When Li2TaSe2 (space group P-4m2, No. 115) is calculated with PBEsol, the volume is 19.8 Å³/atom.
When TiSO5 (space group Pnma, No. 62) (at 6 GPa) is calculated with PBEsol, the volume is 13.0 Å³/atom. In experiments on TiSO5 (Pnma) at ambient pressure, the volume is 12.95 Å³/atom (298 K, diffraction).
When CdN4 (space group C2/m, No. 12) is calculated with LDA, the volume is 10.5 Å³/atom.
When Si3C2Ge (space group P3m1, No. 156) is calculated with LDA, the volume is 12.6 Å³/atom.
We ran SevenNet-0 (machine-learned potential) on zirconium silicate (ZrSiO4) (space group P6_3mc, No. 186) (+3% biaxial strain in the (0001) plane) and found that its volume is 24.5 Å³/atom. In the lab, unstrained ZrSiO4 (I41/amd) shows a volume of 10.94 Å³/atom (diffraction).
When SnBi (space group I-4m2, No. 119) (+1.2% biaxial strain in the (100) plane) is calculated with r²SCAN, the volume is 31.3 Å³/atom.
When Sc2YAl3O9 (space group Cmmm, No. 65) is calculated with PBE, the volume is 10.0 Å³/atom.
We ran PBEsol on InAlN2 (space group P4/mmm, No. 123) and found that its volume is 10.7 Å³/atom.
When Au3TaS2Te2 (space group Cmm2, No. 35) (-2.4% biaxial strain in the (010) plane) is calculated with SCAN, the volume is 26.1 Å³/atom.
When Zr2Ti2Ge3Si5 (space group C2, No. 5) is calculated with r²SCAN, the volume is 16.0 Å³/atom.
We ran PBEsol on A15 niobium-germanium and found that its volume is 16.6 Å³/atom. In the lab, it shows a volume of 17.25 Å³/atom (diffraction).
We ran RPBE on RhCuAl6 (space group P-6m2, No. 187) (at 2.5 GPa) and found that its volume is 15.5 Å³/atom.
When fcc titanium is calculated with LDA, the volume is 16.0 Å³/atom. In the lab, Ti (P63/mmc) shows a volume of 17.64 Å³/atom (diffraction).
We ran PBE on CaTaO3 (space group I4/mcm) and found that its volume is 12.7 Å³/atom.
We ran PBEsol on α-quartz silica (space group P3_121, No. 152) (-2% biaxial strain in the (0001) plane) and found that its volume is 12.4 Å³/atom. In experiments on unstrained SiO2 (P3221), the volume is 12.57 Å³/atom (diffraction).
We ran PBEsol on Ni4GeSi3 (space group Pm, No. 6) and found that its volume is 12.1 Å³/atom.
We ran LDA on PbMgS2 (space group R3m, No. 160) (at 8 GPa) and found that its volume is 23.3 Å³/atom.
When SrB6 (space group Pm-3m) is calculated with PBEsol, the volume is 10.4 Å³/atom.
We ran PBEsol on fluorite-type tin dioxide and found that its volume is 11.0 Å³/atom. As measured, SnO2 (P42/mnm) has a volume of 11.92 Å³/atom (diffraction).
When Bi3InGa2N6 (space group P3m1) is calculated with PBEsol, the volume is 16.2 Å³/atom.
When In5AlPSb5 (space group Cm, No. 8) (+1% uniaxial strain along [100]) is calculated with MACE-MPA-0 (machine-learned potential), the volume is 33.3 Å³/atom.
We ran PET-OMat-S (machine-learned potential) on AlBN2 (space group P3m1) and found that its volume is 8.4 Å³/atom.
When LaPb3 (space group Pm-3m, No. 221) is calculated with PBEsol, the volume is 29.0 Å³/atom. Experimentally, it has a volume of 29.52 Å³/atom (diffraction).
When YScIn2N4 (space group R-3m, No. 166) (-1.5% uniaxial strain along [11-20]) is calculated with PBEsol, the volume is 12.5 Å³/atom.